When ZnBe₄S₅ (No. 44) is calculated with r2SCAN, the volume is 15.4 A^3/atom. When CdGa₂SiN₄ (No. 121) is calculated with HSE06, the volume is 11.6 A^3/atom. We ran r2SCAN+D4 on TeBr2 (Cmcm) and found that its volume is 33.4 A^3/atom. When LaNbO4 (C2/c) is measured, the volume is 13.85 Å³/atom (diffraction). When LaNbO4 (I41/amd) is calculated with r2SCAN, the volume is 16.5 A^3/atom. When Sr2Au2GaSi (P-6m2) is calculated with r2SCAN, the volume is 24.9 A^3/atom. We ran r2SCAN on SrCa₂O₂(O₂) (No. 139) and found that its volume is 14.1 A^3/atom. When Y₂GeBr₂ (No. 166) is calculated with r2SCAN+D4, the volume is 29.1 A^3/atom. When WSi (P213) is calculated with r2SCAN, the volume is 14.3 A^3/atom. We ran r2SCAN on PdIn₂Sn₂ (No. 100) and found that its volume is 24.2 A^3/atom. Experimentally, SiO2 (P3221) has a volume of 12.56 Å³/atom (298 K, diffraction). We ran r2SCAN+rVV10 on silica (No. 119) and found that its volume is 15.5 A^3/atom. When cubic Laves phase CaIr₂ is calculated with r2SCAN, the volume is 17.8 A^3/atom. We ran r2SCAN+rVV10 on hafnium tribromide (No. 193) and found that its volume is 29.9 A^3/atom. We ran r2SCAN+rVV10 on NaPbSb (P63mc) and found that its volume is 33.9 A^3/atom. When Li₄AlH₃O₂ (No. 164) is calculated with r2SCAN+D4, the volume is 7.9 A^3/atom. We ran r2SCAN+rVV10 on LiBaLaCl₆ (No. 143) and found that its volume is 24.7 A^3/atom. When K₂CaSiTe₄ (No. 121) is calculated with r2SCAN+rVV10, the volume is 33.8 A^3/atom. When TiRuH3 (Cmcm) is calculated with r2SCAN, the volume is 7.8 A^3/atom. When NaTeO2F (Pnma) is calculated with r2SCAN, the volume is 14.8 A^3/atom. We ran r2SCAN on ScNbB₄ (No. 191) and found that its volume is 9.5 A^3/atom. When AgPF6 (R-3) is calculated with r2SCAN+rVV10, the volume is 12.2 A^3/atom. We ran r2SCAN+rVV10 on K2MnAsCl (P4/nmm) and found that its volume is 27.2 A^3/atom. When Ga4SbAs2P (I-42m) is calculated with HSE06, the volume is 23.6 A^3/atom. When CuSn3S8 (P-3m1) is calculated with PBEsol, the volume is 19.9 A^3/atom. As measured, ZnSe (F-43m) has a volume of 22.55 Å³/atom (diffraction). When zinc selenide is calculated with r2SCAN+rVV10, the volume is 22.4 A^3/atom. When CsScCdPo₃ (No. 63) is calculated with r2SCAN+rVV10, the volume is 37.1 A^3/atom. When CuTe (Pmmn) is measured, the volume is 22.45 Å³/atom (diffraction). We ran PBEsol on vulcanite (copper monotelluride) (No. 59) and found that its volume is 22.0 A^3/atom. When MgReCO₆ (No. 2) is calculated with r2SCAN, the volume is 15.7 A^3/atom. When K₂Na₃Au₅H₁₅ (No. 139) is calculated with r2SCAN, the volume is 12.6 A^3/atom. When LiIn2Pb (P4/mmm) is calculated with r2SCAN, the volume is 24.6 A^3/atom. In experiments on SrAu2Ge2 (I4/mmm), the volume is 21.05 Å³/atom (diffraction). When SrAu₂Ge₂ (No. 129) is calculated with r2SCAN, the volume is 21.5 A^3/atom. In the lab, K3Nb2AsSe11 (Cc) shows a volume of 27.76 Å³/atom (diffraction). When K₃Nb₂AsSe₁₁ (No. 9) is calculated with r2SCAN+rVV10, the volume is 27.6 A^3/atom. In experiments on FeAsS (P21/c), the volume is 14.62 Å³/atom (diffraction). When FeAsS (P21/c) is calculated with r2SCAN, the volume is 14.2 A^3/atom.